C6H16N2S4W (P-1): theory against experiment

### Volume
| source | value | notes |
|---|---|---|
| r²SCAN+rVV10 | 10.82 Å³/atom | calculated |
| experiment | 11.14 Å³/atom | 293 K, diffraction |